{"compound": "rock-salt lanthanum phosphide", "space_group": "Fm-3m, No. 225", "measured": "formation enthalpy -72.2 kcal/mol (NaCl type)", "method": "DFT-PBEsol", "energy of formation [eV per atom]": -1.56}
{"compound": "monoclinic CuSbBr4", "space_group": "P2/m, No. 10", "method": "DFT-r2SCAN", "remark": "doubtful: it includes the strain energy of another functional's geometry", "energy of formation [eV per atom]": -0.60}
{"compound": "rhombohedral CuIr", "space_group": "R-3m, No. 166", "method": "DFT-PBE", "energy of formation [eV per atom]": 0.10}
{"compound": "TaVN2", "space_group": "P-6m2", "method": "DFT-PBEsol", "energy of formation [eV per atom]": -1.33}
{"compound": "tetragonal SnNbCa2O6", "space_group": "I4/m, No. 87", "method": "WC", "energy of formation [eV per atom]": -2.67}
{"compound": "rhombohedral AlIn3P4", "space_group": "R3m, No. 160", "method": "DFT-PBEsol", "energy of formation [eV per atom]": -0.28}
{"compound": "rhombohedral Ni2PdRu2Si10", "space_group": "R3m, No. 160", "method": "DFT-r2SCAN", "energy of formation [eV per atom]": -0.30}
{"compound": "rhombohedral AlRh4Zr2Sb", "space_group": "R-3m, No. 166", "method": "rVV10", "energy of formation [eV per atom]": -0.78}
{"compound": "NbWO4", "space_group": "Pmn21", "method": "DFT-PBEsol", "remark": "doubtful: it includes the strain energy of another functional's geometry", "energy of formation [eV per atom]": -2.26}
{"compound": "ReNbS4", "system": "two-dimensional structure", "method": "DFT-PBEsol", "energy of formation [eV per atom]": -1.00}
{"compound": "rhombohedral zinc germanium arsenide (ZnGeAs2)", "space_group": "R3m, No. 160", "measured": "ZnGeAs2 (I-42d): formation enthalpy -73.2 kJ/mol, or -0.19 eV/atom", "method": "r²SCAN+D3(BJ)", "remark": "doubtful: it includes the strain energy of another functional's geometry", "energy of formation [eV per atom]": -0.13}
{"compound": "tetragonal titanium orthosilicate (TiSiO4)", "space_group": "P4122, No. 91", "method": "DFT-r2SCAN", "energy of formation [eV per atom]": -3.08}
{"compound": "SrPt2As2", "space_group": "P4/nmm", "method": "DFT-PBEsol", "remark": "doubtful: it includes the strain energy of another functional's geometry", "energy of formation [eV per atom]": -0.76}
{"compound": "Ga4C", "space_group": "R-3m", "method": "DFT-PBEsol", "remark": "doubtful: it includes the strain energy of another functional's geometry", "energy of formation [eV per atom]": 0.30}
{"compound": "hexagonal PbC", "space_group": "P63/mmc, No. 194", "method": "DFT (LDA)", "energy of formation [eV per atom]": 1.95}
{"compound": "hexagonal HfCdRb2S4", "space_group": "P-6m2, No. 187", "method": "DFT-PBE", "energy of formation [eV per atom]": -0.87}
{"compound": "trigonal VInC2", "space_group": "P3m1, No. 156", "system": "P3m1 atomic arrangement with 10% mixed pairs", "method": "DFT-r2SCAN", "remark": "doubtful: it includes the strain energy of another functional's geometry", "energy of formation [eV per atom]": 0.55}
{"compound": "hexagonal Co6MoTi", "space_group": "P-6m2, No. 187", "method": "DFT (LDA)", "remark": "doubtful: it includes the strain energy of another functional's geometry", "energy of formation [eV per atom]": -0.27}
{"compound": "orthorhombic Ni2IrSi6", "space_group": "Immm, No. 71", "method": "DFT-PBEsol", "energy of formation [eV per atom]": -0.51}
{"compound": "PdPtOTe", "space_group": "Pmm2", "method": "DFT-PBEsol", "energy of formation [eV per atom]": -0.18}
{"compound": "NiAs-type titanium monosulfide", "measured": "formation enthalpy -269.8 kJ/mol (thermochemical tables of Kubaschewski et al.)", "method": "DFT-PBEsol", "energy of formation [eV per atom]": -1.60}
{"compound": "orthorhombic SnHfO4", "space_group": "Pnc2, No. 30", "method": "DFT-r2SCAN", "remark": "doubtful: it includes the strain energy of another functional's geometry", "energy of formation [eV per atom]": -2.91}
{"compound": "trigonal WPbS3Se", "space_group": "P3m1, No. 156", "method": "rev-vdW-DF2", "energy of formation [eV per atom]": -0.17}
{"compound": "rhombohedral PbSn2Si", "space_group": "R3m, No. 160", "method": "DFT (LDA)", "remark": "doubtful: it includes the strain energy of another functional's geometry", "energy of formation [eV per atom]": 0.23}